Calculated properties

chalcopyrite CdGeAs2 by PBEsol => mean atomic volume 25 Å³/atom
ordered In0.5Al0.5Sb (space group R3m), +0.8% uniaxial strain along [11-20] by HSE06 => mean atomic volume 32 Å³/atom
CsBaBr3 (space group R-3c), on the lattice of CsPbBr3 by HSE06 => theoretical band-gap energy 5.8 eV
ordered SnCdSe1.5Te0.5 (space group Pm), on the lattice of Zn2Cd2Se3Te by LDA => theoretical band-gap energy 0.0 eV
ordered Ba0.5Ca0.5CO3 (space group P21/m) by MACE-MPA-0+D3(BJ) (machine-learned potential) => mean atomic volume 14 Å³/atom; vs experimental value: volume 13.32 Å³/atom (diffraction)
Rb2SeCl4Br2 (space group I4/mmm) by PBEsol => ΔEf -1.2 eV per atom
Ca2RuNiGe2 (space group P-4m2) by r2SCAN => ρab (phonon-limited, 300 K) 33.62 uOhm cm, phonon resistivity ρph parallel to c at T = 300 K 37.22 uOhm cm, electron-phonon coupling constant λ 0.320, 300 K electron mean free path 5.642 nm
BeCd3Te3S (space group Cm) by PET-MAD-S 1.6 (machine-learned potential) => ΔEf -0.6 eV per atom
Ta2Ti3Ni (space group R-3m) by MACE-MPA-0 (machine-learned potential) => mean atomic volume 16 Å³/atom
Rb2HgGeSe4 (space group I-4) by PBEsol => electron effective mass m* 0.27 m0
Fe2Co3Ni (space group P4mm) by r2SCAN+rVV10 => mean atomic volume 11 Å³/atom
CdI2-type SiS2 (space group P-3m1), +3% biaxial strain in the (0001) plane by BEEF-vdW => energy difference ΔE with respect to the unstrained lattice 22.07 meV/atom, mean in-plane stress (negative in compression) 5.763 GPa
Nb3Mo2Rh (space group P4/mmm) by r2SCAN => ρλ along the c-axis 18.69 10⁻¹⁶ Ω m²
ordered CsAlSe0.5S1.5 (space group Pm) by vdW-DF-cx (remark: doubtful: it includes the strain energy of another functional's geometry) => ΔEf -1.4 eV per atom
Ca2CuSnN (space group P4/mmm) by AM05 (remark: doubtful: it includes the strain energy of another functional's geometry) => ΔEf -0.4 eV per atom
FeIr3 (space group P4/mmm) by PBEsol+DMFT => largest local d moment surviving at long times in the paramagnet 0.777 Bohr magnetons, highest instantaneous on-site magnetic moment of the d electrons 2.034 Bohr magnetons, ratio of the quasiparticle effective mass to the band mass 1.394
MgZn5Se6 (space group P3m1) by DD-r2SCANH => theoretical band-gap energy 3.0 eV
D019 MoIr3, +0.75% biaxial strain in the (0001) plane by PET-OMat-S (machine-learned potential) => energy difference ΔE with respect to the unstrained lattice 2.670 meV/atom, mean in-plane stress (negative in compression) 3.937 GPa
SrMnRuAs2 (space group F222) by LDA (remark: not the ground state) => net magnetization 0.0 μB per atom
CaMnSe2O8 (space group C2/m), on the lattice of CaMnS2O8 by PBEsol+DMFT => theoretical band-gap energy 3.7 eV
K5AuO2Te (space group P4/mmm) by PBEsol => electron effective mass m* 0.93 m0
K4H3F (space group I4/mmm) by RPA@r2SCAN => ΔEf -0.9 eV per atom
Na2PdH6 (space group Fm-3m) by PBEsol => mean atomic volume 10 Å³/atom
HfAuAl (space group P63/mmc) by SevenNet-l3i5 (machine-learned potential) => elastic stiffness c44 46.30 GPa, Hill-averaged Poisson ratio 0.374, longitudinal sound velocity vl (polycrystalline) 4.059 km/s, polycrystalline transverse sound velocity 1.820 km/s, ΘD (elastic) 232.5 K
CaInAl (space group P-62m) by r2SCAN => mean atomic volume 25 Å³/atom
beta-PtO2 (space group Pnnm) by HSE06 => theoretical band-gap energy 2.0 eV; vs experimental value: PtO2 (P-3m1): band gap 1.3 eV (film, optical)
Cu2SiO4 (space group I-42d), +1.6% biaxial strain in the (001) plane by r2SCAN => DOS within ~0.4 eV of EF 0.422 states/eV per atom, spin polarization around the Fermi energy -75.62 %, maximum atom-resolved spin moment 0.710 Bohr magnetons, energy difference ΔE with respect to the unstrained lattice 0.839 meV/atom
TiW2Sn (space group Ama2) by SevenNet-0 (machine-learned potential) => incompressibility 231 GPa
ScPt2Sn (space group I4/mmm) by PBEsol (remark: without LO-TO splitting) => ω_max(Γ) 217 cm⁻¹
LiO (space group P-62m), at 6 GPa by r2SCAN => length of lattice vector a 5.182 Å, c-axis length 3.878 Å, density 2.534 g/cm³, average nearest-neighbor distance 1.744 Å, shortest bond length from O to its first coordination sphere 1.501 Å, largest O–ligand distance in the first coordination shell 1.515 Å; vs experimental value: LiO (hexagonal, P63/mmc) at ambient pressure: density 2.31 g/cm³ (298 K)
TiMoC (space group P31m) by HSE06 => DOS within ~0.2 eV of EF 0.419 states/eV per atom
zinc blende AlN by PBEsol on HSE06 bands+SOC => μn (directional avg., T = 300 K) 629.2 cm2/V·s, p-type carrier mobility at 300 K (orientational average) 27.13 cm2/V·s; vs experimental value: AlN (P63mc): electron mobility 426 cm²/(V s); AlN (wurtzite, P63mc): hole mobility 14 cm²/(V s) (300 K, intrinsic)